Task: estimate the MS0 result for the neutral zinc vacancy in ZnRh$_3$Nb$_2$ (P4/mmm) (24-atom cell, chemical potentials of the pure elements) (remark: doubtful: it includes the strain energy of another functional's geometry).
Answer: energy of formation 2.4 eV

Q: What does MACE-MPA-0 (machine-learned potential) give for Zn$_3$Ni$_4$Ge (I4/mmm)?
A: The E$_f$ is -0.3 eV atom⁻¹.

Q: What does DFT-HSE06 give for a (11-20)-oriented surface of In$_2$O$_3$ (R-3) (slab thickness = 11.1 Å)?
A: The calculated E$_g$ (direct) is 2.406 eV.
Experimentally, bulk In2O3 (cubic, Ia-3) has a band gap of 2.8 eV (direct).

Task: estimate the HSE12 result for a (100)-oriented surface of InAgTi (C2/m) (slab thickness = 14.3 Å) (remark: doubtful).
Answer: vacuum work function 4.0 eV

Task: estimate the DFT-HSE06 result for the (100) surface of MgSc2Sn2 (P4/mbm) (11.1 Å film).
Answer: density of electronic states g(E) within roughly 0.2 eV on either side of the Fermi level 0.365 states/eV per atom

Task: estimate the r²SCAN+D3(BJ)-ATM+SOC result for the (11-20) surface of LaIrZn (P-6m2) (8.6 Å film).
Answer: vacuum work function 3.3 eV

Task: estimate the DFT-HSE06 result for a (100) slab of Zn$_4$CdMgO$_6$ (approximately 13 Å in thickness, {001}-oriented with respect to the parent tetragonal axes).
Answer: IP 6.2 eV

Q: What does SevenNet-l3i5 (machine-learned potential) give for a neutral Ti vacancy (site 2 of 3) in Zr3Ta2Ti3Si8 (Pm) (32-atom cell, from the pure elements)?
A: The energy of formation is 3.1 eV.

Task: estimate the OFR2 result for Ru$_3$Nb$_2$Ti (P4/mmm).
Answer: density of electronic states g(E) within roughly 0.4 eV on either side of the Fermi level 0.919 states/eV per atom

Task: estimate the PET-OMat-S (machine-learned potential) result for Al substituting for In in Bi2Te3-type In2Te3 (R-3m) (1 in 14) (remark: doubtful: it includes the strain energy of another functional's geometry).
Answer: substitution energy -0.2 eV

Q: What does PBEsol+DMFT give for Bi substituting for Ir in NbIr3 (Pm-3m) (1 in 24)?
A: The largest long-lived d-shell local moment in the paramagnetic state is 0.038 μ_B and the largest instantaneous d-shell moment m$_{inst}$ is 1.695 μ_B.

Task: estimate the vdW-DF2 result for a (11-20)-oriented surface of BiBaK (P6$_3$/mmc) (slab thickness = 12.1 Å) (remark: doubtful).
Answer: vacuum work function 3.2 eV

Task: estimate the DFT-PBEsol result for bismuth on the tungsten site (site 1 of 3) in W$_3$VN$_4$ (Pmm2) (1 of 12 replaced).
Answer: substitution energy 5.0 eV

Q: What does DFT-PBEsol give for Rh$_3$IrP$_8$ (P1)?
A: The median optical transition energy is 3.416 eV and the mixing enthalpy with respect to P21/c RhP$_2$ and P21/c IrP$_2$ is -0.462 meV per atom.

Q: What does DFT-HSE06 give for a (100)-oriented surface of AgCl (P4$_2$/mnm) (slab thickness = 10.6 Å)?
A: The calculated VBM–CBM gap is 2.7 eV.
Measurements on bulk AgCl (Fm-3m) find a band gap of 3.0 eV.

Q: What does DFT-HSE06 give for a (100)-oriented surface of Ag$_2$Au$_2$La (I4/mmm) (slab thickness = 6.0 Å)?
A: The density of electronic states g(E) within roughly 0.2 eV on either side of the Fermi level is 0.387 states/eV per atom.

Q: What does DFT-PBEsol give for AuBa$_2$ (I4/mcm) (remark: without LO-TO splitting)?
A: The ω$_{max}$(Γ) is 90 1/cm.

Task: estimate the DFT (LDA) result for the neutral zinc vacancy (site 2 of 3) in Zn$_3$Hg$_2$CdTe$_6$ (Cm) (36-atom cell, chemical potentials of the pure elements) (remark: doubtful: it includes the strain energy of another functional's geometry).
Answer: energy of formation 2.2 eV

Q: What does DFT-r2SCAN give for a (100)-oriented surface of Al$_3$Sc$_5$ (I4/mmm) (slab thickness = 10.9 Å)?
A: The surface energy σ is 1.3 J m-2.

Q: What does r²SCAN+D3(BJ) give for a (11-20)-oriented surface of Zr$_4$AsN$_2$S (P-6m2) (slab thickness = 8.4 Å)?
A: The density of electronic states g(E) within roughly 0.2 eV on either side of the Fermi level is 0.465 states/eV per atom.

Q: What does DFT-PBEsol give for a (100)-oriented surface of ZnEuSbF (P4/nmm) (slab thickness = 8.5 Å)?
A: The maximum local spin moment is 6.724 μ_B.

Q: What does DFT-PBEsol give for the neutral sulfur vacancy (next to 1 Cr and 2 In) in a sheet of CrInS$_3$ (calculated in a cell of 20 atoms)?
A: The net magnetic moment of the simulation cell (spin only) is 12 μ_B and the maximum local spin moment is 2.739 μ_B.

Task: estimate the TM result for titanium on the zirconium site (site 1 of 2) in AlInZr$_2$ (I-4m2) (1 of 18 replaced).
Answer: density of electronic states g(E) within roughly 0.4 eV on either side of the Fermi level 0.635 states/eV per atom

Task: estimate the r²SCAN+SOC result for a (10-10)-oriented surface of Au$_3$Sc$_4$Ge (R-3m) (slab thickness = 4.1 Å).
Answer: density of electronic states g(E) within roughly 0.2 eV on either side of the Fermi level 0.792 states/eV per atom